Crystal	Space group	Functional	Result	measured
K4GeSe4	P-43n	r2SCAN meta-GGA	high-frequency dielectric constant 3.67	-
tetragonal TlInSe2	-	r2SCAN meta-GGA	high-frequency dielectric constant 8.43	-
monoclinic Sr5W3O14	Cc, no. 9	HSE06 hybrid DFT	high-frequency dielectric constant 3.84; lowest Γ-point optical vibrational wavenumber 43 1/cm; highest zone-centre vibrational frequency including the LO shift 977 1/cm	-
tetragonal Sr2CaBN3	P4/mmm, no. 123	r2SCAN meta-GGA	high-frequency dielectric constant 5.04; lowest Γ-point optical vibrational wavenumber 56 1/cm; highest zone-centre vibrational frequency including the LO shift 1753 1/cm; ω_min of the polar optical modes 56 1/cm	-
Mn5V4O12	C2/c	HSE06, on the structure from r²SCAN+U	high-frequency dielectric constant 4.73	-
zinc-blende GaP	-	B3LYP	high-frequency dielectric constant 9.19; lowest Γ-point optical vibrational wavenumber 348 1/cm; highest zone-centre vibrational frequency including the LO shift 389 1/cm	electronic permittivity = 9.11
thortveitite-type Sc2Ge2O7	C2/m	r²SCAN0	high-frequency dielectric constant 3.22; lowest Γ-point optical vibrational wavenumber 69 1/cm; highest zone-centre vibrational frequency including the LO shift 1121 1/cm	-
monoclinic KCd2Br5	P21/m, no. 11	r2SCAN meta-GGA	high-frequency dielectric constant 3.26	-
stannite Cu2CdSiTe4	I-42m, no. 121	HSEsol	high-frequency dielectric constant 9.18; lowest Γ-point optical vibrational wavenumber 46 1/cm; highest zone-centre vibrational frequency including the LO shift 383 1/cm	-
Mg2CdO3	P-3m1	r²SCAN0	high-frequency dielectric constant 3.43; lowest Γ-point optical vibrational wavenumber 137 1/cm; highest zone-centre vibrational frequency including the LO shift 678 1/cm	-
Al2Ge2O7	C2/c	r²SCANh	high-frequency dielectric constant 2.88; lowest Γ-point optical vibrational wavenumber 106 1/cm; highest zone-centre vibrational frequency including the LO shift 1053 1/cm	-
chalcopyrite MgSnAs2	-	HSEsol	high-frequency dielectric constant 9.27; lowest Γ-point optical vibrational wavenumber 65 1/cm; highest zone-centre vibrational frequency including the LO shift 311 1/cm	-
Cs6PbF8	R-3	PBE0	high-frequency dielectric constant 2.32; lowest Γ-point optical vibrational wavenumber 32 1/cm; highest zone-centre vibrational frequency including the LO shift 301 1/cm	-
tetragonal Tl2SeBr6	I4/m, no. 87	HSEsol	high-frequency dielectric constant 5.46; lowest Γ-point optical vibrational wavenumber 18 1/cm; highest zone-centre vibrational frequency including the LO shift 253 1/cm	-
monoclinic Dy2VO5	P21/c, no. 14	HSE06, on the structure from r²SCAN+U	high-frequency dielectric constant 3.97	-
fluorite CeO2	-	r2SCAN meta-GGA	high-frequency dielectric constant 6.93; lowest Γ-point optical vibrational wavenumber 267 1/cm; highest zone-centre vibrational frequency including the LO shift 542 1/cm; mean polar phonon frequency 267 1/cm	electronic permittivity = 5.31 (fluorite)
Cs2Te3	Cmc21	r2SCAN meta-GGA	high-frequency dielectric constant 7.49	-
Cu2HgSiTe3S	Cm	r2SCAN meta-GGA	high-frequency dielectric constant 12.22	-
orthorhombic MgV4O10	Amm2, no. 38	HSE06, on the structure from r²SCAN+U	high-frequency dielectric constant 3.61	-
monoclinic K2Sb4O11	C2/m, no. 12	r²SCANh	high-frequency dielectric constant 2.96; lowest Γ-point optical vibrational wavenumber 22 1/cm; highest zone-centre vibrational frequency including the LO shift 872 1/cm	-
orthorhombic NaMgVO4	Cmcm, no. 63	r²SCAN+U	high-frequency dielectric constant 3.23; lowest Γ-point optical vibrational wavenumber 76 1/cm; highest zone-centre vibrational frequency including the LO shift 1008 1/cm; ω_min of the polar optical modes 79 1/cm; birefringence Δn at zero frequency 1.947	-
rhombohedral Mg3MoO6	R-3, no. 148	r2SCAN meta-GGA	high-frequency dielectric constant 4.29; lowest Γ-point optical vibrational wavenumber 108 1/cm; highest zone-centre vibrational frequency including the LO shift 829 1/cm	-
antifluorite Mg2Ge	Fm-3m, no. 225	HSE06 hybrid DFT	high-frequency dielectric constant 13.51; lowest Γ-point optical vibrational wavenumber 218 1/cm; highest zone-centre vibrational frequency including the LO shift 270 1/cm	electronic permittivity = 13.9
orthorhombic HfMoO4	Cmmm, no. 65	HSE06, on the structure from r²SCAN+U	high-frequency dielectric constant 5.33	-